Calculated properties

r2SCAN run on Ti9CdTlB16 (space group P3m1) finished: surface energy weighted by Wulff facet area fractions = 1.05 J m⁻², area fraction of the dominant facet family in the Wulff shape = 77 %, flatness of the equilibrium crystal habit = 7.14, Wulff shape elongation = 1, sphericity of the equilibrium crystal shape = 0.53, formation energy of a 5-nanometer particle = -0.826 eV atom⁻¹
PBE0 run on hexagonal lanthanum oxide finished: atomic volume = 16.4 Å3/atom; vs experiment: La2O3 (Ia-3): volume 18.62 Å³/atom (diffraction)
r2SCAN run on Ba6Ti3Te2O18 (space group Immm, #71), (101)-oriented surface finished: E_surf = 0.78 J m⁻²
r2SCAN run on CaSc4O6 (space group C2/m, #12), (111)-oriented surface finished: workfunction = 2.80 eV
r2SCAN run on Ir2Si (space group Pnma, #62) finished: net magnetic moment μ = 0.00 Bohr magnetons per atom
r²SCAN+rVV10 run on CdBeTe2 (space group Pmc2_1, #26) finished: crystal density = 5.59 g/cm³, decomposition energy (negative if stable) = 40 meV atom⁻¹, energy of cohesion = 3.01 eV atom⁻¹
r2SCAN run on PbSnGe2Se4 (space group Pm, #6) finished: K_0 = 23 GPa
r2SCAN run on zirconium sesquioxide (Zr2O3) (space group P4_2/nmc, #137) finished: formation energy per atom = -3.38 eV atom⁻¹
r2SCAN run on Y2BiO2 (space group I4/mmm, #139), (105)-oriented surface finished: workfunction = 3.70 eV
r²SCAN+rVV10 run on HgCdS2 (space group P3m1) finished: K_0 = 62 GPa
HSE06 run on Cu10MnPd(PO4)4 (space group P1) finished: computed bandgap energy = 1.39 eV
r²SCAN+rVV10 run on InTa2WSe6 (space group P-6, #174) finished: net magnetic moment μ = 0.00 Bohr magnetons per atom
r2SCAN run on Co2CuAl (space group I4/mmm, #139) finished: formation energy per atom = -0.12 eV atom⁻¹
r2SCAN run on LaBeGe (space group P6_3/mmc, #194) finished: atomic volume = 21.0 Å3/atom
r2SCAN run on ErPt4In (space group F-43m) finished: Wulff shape elongation = 1, flatness of the equilibrium crystal habit = 1, area fraction of the dominant facet family in the Wulff shape = 45 %, surface energy weighted by Wulff facet area fractions = 1.36 J m⁻², formation energy of a 5-nanometer particle = -0.687 eV atom⁻¹, sphericity of the equilibrium crystal shape = 0.97
r2SCAN run on Sr6C32F7 (space group R3) finished: atomic volume = 14.0 Å3/atom